Calculated properties

formula & space group & method & cell volume per atom [Å^3/atom] & experiment \\
\hline
chalcopyrite ZnGeP2 & I-42d & hybrid DFT (HSE06) & 20.1 & volume 20.05 Å³/atom (diffraction) \\
hexagonal LuHgIn & P6$_{3}$mc & DFT-PBEsol & 23.2 & - \\
orthorhombic BaLaSmCuO$_{5}$ & Cmmm & r²SCAN+U & 14.7 & - \\
Na3GeTaSi3O12 & Ia-3 & DFT (r2SCAN) & 10.6 & - \\
monoclinic AgGaOS & P2$_{1}$/c & hybrid DFT (HSE06) & 18.8 & - \\
LiMnCl3 & R-3 & r²SCAN+U+rVV10 & 20.3 & - \\
cubic ScF$_{3}$ (scandium fluoride) & Pm$\bar{3}$m & DFT (r2SCAN) & 16.3 & volume 16.15 Å³/atom (300 K, diffraction) \\
monoclinic Zr$_{2}$AlGe & P2$_{1}$/m & DFT (r2SCAN) & 19.2 & - \\
orthorhombic SiS (silicon monosulfide) & Cmc2$_{1}$ & r²SCAN+rVV10 & 22.1 & - \\
orthorhombic Co$_{2}$NiGe$_{2}$ & Pmma & revTPSS & 12.1 & - \\
orthorhombic CaAuGa & Pnma & DFT-PBEsol & 20.7 & volume 21.31 Å³/atom (diffraction) \\
tetragonal CoZn$_{4}$ & I4/m & DFT (r2SCAN) & 13.0 & - \\
orthorhombic CaInBr$_{3}$ & Cmcm & DFT (r2SCAN) & 32.8 & - \\
rhombohedral Nd$_{2}$N & R$\bar{3}$m & rev-vdW-DF2 & 23.8 & - \\
rhombohedral KSc(CO$_{3}$)$_{2}$ & R$\bar{3}$ & DFT (r2SCAN) & 12.8 & - \\
orthorhombic TiNb$_{2}$C & Cmmm & DFT (r2SCAN) & 15.1 & - \\
USe2Br2 & P-1, No. 2 & r²SCAN+rVV10 & 31.1 & - \\
monoclinic In$_{2}$Se$_{5}$ & C2/m & r²SCAN+rVV10 & 27.2 & - \\
orthorhombic BaZnOS (barium zinc oxysulfide) & Cmcm & r²SCAN+rVV10 & 19.2 & volume 19.47 Å³/atom (240 K, diffraction) \\
hexagonal ordered Cs$_{0.5}$Na$_{0.5}$O & P6$_{3}$/mmc & r²SCANh & 18.4 & - \\
orthorhombic SrCaTl & Pnma & DFT-PBEsol & 34.6 & - \\
tetragonal In$_{2}$SnS & I$\bar{4}$2d & DFT (r2SCAN) & 31.1 & - \\
NaCl-type gallium nitride & - & DFT (r2SCAN) & 9.4 & GaN (P63mc): volume 11.52 Å³/atom (diffraction) \\
rhombohedral InSb$_{2}$Te$_{4}$ & R$\bar{3}$m & optB86b-vdW & 31.7 & - \\
Cd3BeSe4 & I-42m & DFT (r2SCAN) & 25.3 & - \\
Ti2As3Se & P4mm & DFT (r2SCAN) & 17.4 & - \\
orthorhombic Ba$_{5}$Pt$_{2}$Au$_{2}$ & Cmce & DFT (r2SCAN) & 33.7 & - \\
Ga8SbAs7 & F-43m & r²SCAN+rVV10 & 23.2 & - \\
orthorhombic Y$_{4}$SnTe$_{3}$ & Cmmm & DFT (LDA) & 27.7 & - \\
tetragonal Li$_{5}$Ba$_{3}$Cd$_{2}$ & P4/mbm & DFT (r2SCAN) & 33.5 & - \\
B3 magnesium oxide & - & hybrid DFT (HSE06) & 11.9 & MgO (Fm-3m): volume 9.34 Å³/atom (diffraction) \\
tetragonal CuIn$_{2}$PSe$_{2}$ & I$\bar{4}$m2 & hybrid DFT (HSE06) & 25.2 & - \\